Calculated properties

crystal  space group  method  remark  formation enthalpy [eV/atom]  measured
Sr8SnPbO12  R-3  optPBE-vdW  -  -2.6  -
scheelite-type BaMoO₄  I4₁/a  hybrid DFT (HSE06)  -  -2.6  formation enthalpy = -1548 kJ/mol, or -2.674 eV/atom (scheelite, tetragonal, powder, 298.15 K, solution calorimetry)
Ba2 S1 Sr4 Te5  P1̄  hybrid DFT (HSE06)  -  -2.0  -
La1 P5 Y4  Immm  hybrid DFT (HSE06)  doubtful: it includes the strain energy of another functional's geometry  -1.8  -
Sn3Ge5  P-43m  DFT (PBEsol)  -  0.0  -
InGaAl3Sb5  Cm  DFT (r2SCAN)  -  -0.2  -
Br5 Cl1 K1 Na2 Y1  P1  DFT (LDA)  doubtful: it includes the strain energy of another functional's geometry  -2.0  -
Mg4 Se4 Sn1 Te1  Cm  DFT (r2SCAN)  -  -1.1  -